Calculated properties

crystal; symmetry; system; lab value; theory; remark; result
NbMoTiVSi4; Pmm2, orthorhombic; 1/1 superlattice; -; DFT-PBE; -; density of states within about 0.4 eV of the Fermi energy 0.570 states/eV per atom
ordered Ta0.5Nb0.5C; P-3m1, trigonal; -; -; DFT-PBE; -; density of states within about 0.4 eV of the Fermi energy 0.427 states/eV per atom
intermetallic MnFeNi; I4mm, tetragonal; -; -; DFT-PBE; "not the ground state; doubtful: the run may have ended in a false, metastable or unconverged electronic or spin state"; "density of states within about 0.4 eV of the Fermi energy 1.395 states/eV per atom; spin polarisation in the vicinity of the Fermi level 29.34 %; largest atomic spin magnetic moment 2.356 μ_B"
rutile NbO2; P42/mnm; -; -; DFT (LDA); -; density of states within about 0.4 eV of the Fermi energy 0.466 states/eV per atom
ZrVSiGe; Pmm2, orthorhombic; -; -; DFT (LDA); -; density of states within about 0.4 eV of the Fermi energy 0.794 states/eV per atom
intermetallic ScAg2Al; Fm-3m, cubic; -; -; DFT-PBE; -; density of states within about 0.4 eV of the Fermi energy 0.381 states/eV per atom
TaNbCN; Pmm2, orthorhombic; 1/1 superlattice; -; DFT (LDA); -; density of states within about 0.4 eV of the Fermi energy 0.508 states/eV per atom
HfTiCN; P3m1, trigonal; 1/1 superlattice; -; RPBE; -; density of states within about 0.4 eV of the Fermi energy 0.365 states/eV per atom
CrFeCN; P3m1; 1 + 1 superlattice; -; DFT-PBE; -; "density of states within about 0.4 eV of the Fermi energy 0.763 states/eV per atom; spin polarisation in the vicinity of the Fermi level -8.25 %"
FeCoPdNi; R3m; -; -; DFT-PBE; -; "density of states within about 0.4 eV of the Fermi energy 1.218 states/eV per atom; spin polarisation in the vicinity of the Fermi level -66.40 %; largest atomic spin magnetic moment 2.764 μ_B"
Ti4Al2CN; P-6m2, hexagonal; 2/2 superlattice; -; DFT-PBE; -; density of states within about 0.4 eV of the Fermi energy 0.443 states/eV per atom
Hf4CN3; C2/m, monoclinic; -; -; DFT-r2SCAN; -; density of states within about 0.4 eV of the Fermi energy 0.250 states/eV per atom
intermetallic TaVCo6; Cmme, orthorhombic; 2/2 superlattice; -; DFT-PBEsol; -; "density of states within about 0.4 eV of the Fermi energy 1.171 states/eV per atom; spin polarisation in the vicinity of the Fermi level -29.14 %; largest atomic spin magnetic moment 1.004 μ_B"
platinum; I4/mmm, tetragonal; -; -; DFT-PBEsol; -; density of states within about 0.4 eV of the Fermi energy 1.066 states/eV per atom
tantalum chromium phosphide (TaCrP2); Imm2, orthorhombic; -; -; DFT-PBE; -; "density of states within about 0.4 eV of the Fermi energy 0.588 states/eV per atom; spin polarisation in the vicinity of the Fermi level 8.02 %"
zirconium cobalt phosphide (Zr2CoP); P21/m, monoclinic; -; -; DFT-PBE; -; density of states within about 0.4 eV of the Fermi energy 0.846 states/eV per atom
HfMoN2; P-3m1; -; -; DFT (LDA); -; density of states within about 0.4 eV of the Fermi energy 0.345 states/eV per atom
KLaTiRuO6; P4mm; 1 + 1 superlattice; -; PW91; -; density of states within about 0.4 eV of the Fermi energy 0.341 states/eV per atom
MnFeCoNi; Pmmn; 1 + 1 superlattice; -; DFT-r2SCAN; -; "density of states within about 0.4 eV of the Fermi energy 0.757 states/eV per atom; spin polarisation in the vicinity of the Fermi level -58.67 %; largest atomic spin magnetic moment 3.395 μ_B"
Ag2CuAuPd2Sn2; Pm, monoclinic; 2/2 superlattice; -; DFT-PBE; -; density of states within about 0.4 eV of the Fermi energy 0.356 states/eV per atom
nickel; -; -; ordered moment = 0.62 μB (for Ni, neutron scattering); DFT-PBEsol; -; "density of states within about 0.4 eV of the Fermi energy 1.565 states/eV per atom; spin polarisation in the vicinity of the Fermi level -69.32 %; largest atomic spin magnetic moment 0.664 μ_B"
ordered PdGe0.5Si0.5; Pmn21, orthorhombic; -; -; SCAN; -; density of states within about 0.4 eV of the Fermi energy 0.264 states/eV per atom
Hf3CN; R32, rhombohedral; -; -; LAK; -; density of states within about 0.4 eV of the Fermi energy 0.513 states/eV per atom
intermetallic Co2PdPtNi2; P3m1, trigonal; 1/1 superlattice; -; DFT-PBEsol; -; "density of states within about 0.4 eV of the Fermi energy 1.185 states/eV per atom; spin polarisation in the vicinity of the Fermi level -64.76 %; largest atomic spin magnetic moment 1.867 μ_B"